DFT results

ordered As₂Se₀.₅S₂.₅, 2D sheet
functional: r²SCAN
ionization potential (IP): 6.15 eV

tungstenite (WS₂) (P6₃/mmc), 2D sheet, 3-layer stack
functional: GGA-PBEsol
ionization potential (IP): 5.27 eV
measured: WS2 (R3m): ionisation energy 5.74 eV (film, 1 layer)

diamond-cubic Ge (Fd-3m), (001) surface, 17.3 Å film, hydrogen-capped
functional: LAK
ionization potential (IP): 4.70 eV

akimotoite (MgSiO₃), (112̄0) slab, film thickness 4.7 Å
functional: PBE+D3
ionization potential (IP): 6.68 eV

SiAs, 2D sheet
functional: HSE06@PBE
ionization potential (IP): 5.81 eV

trigonal GeMg₂Se₃ (P3̄m1), (112̄0) slab, film thickness 3.9 Å
functional: GGA-PBEsol
ionization potential (IP): 5.56 eV

ordered GaTe₀.₅Se₀.₅, 2D sheet
functional: DFT-LDA
remark: doubtful
ionization potential (IP): 5.69 eV

monoclinic Al₂In₃P₄Sb (Cm), (010) slab, film thickness 6.2 Å
functional: SCAN
ionization potential (IP): 5.45 eV

MgO, (110) slab, film thickness 22.3 Å
functional: HSE
ionization potential (IP): 5.73 eV
measured: MgO (Fm-3m): ionisation energy 6.7 eV (MIES)

rhombohedral GaInSSe (R3m), 2D sheet, number of layers: 1
functional: HSE
ionization potential (IP): 6.39 eV

orthorhombic SiCO₄ (C222₁), (110) slab, film thickness 13.3 Å
functional: PBE0@PBE
ionization potential (IP): 10.44 eV

trigonal GaIn₂P₃ (P3m1), (112̄0) slab, film thickness 4.1 Å
functional: GGA-PBEsol
ionization potential (IP): 5.48 eV

Cu2O (Pn-3m), (111) surface, 9.8 Å film
functional: GGA-PBEsol
ionization potential (IP): 4.89 eV
measured: ionisation energy 5.54 eV (cuprite, simple cubic, (111) face, 300 K, photoemission with 6 eV laser light)

rhombohedral YKF₄ (R3̄m), (112̄0) slab, film thickness 8.1 Å
functional: PBE0
ionization potential (IP): 9.56 eV

θ-Al₂O₃ (C2/m), (100) slab, film thickness 17.4 Å
functional: GGA-PBE
ionization potential (IP): 6.84 eV

rhombohedral MgPbSSe (R3m), (112̄0) slab, film thickness 6.0 Å
functional: optB88-vdW
ionization potential (IP): 4.74 eV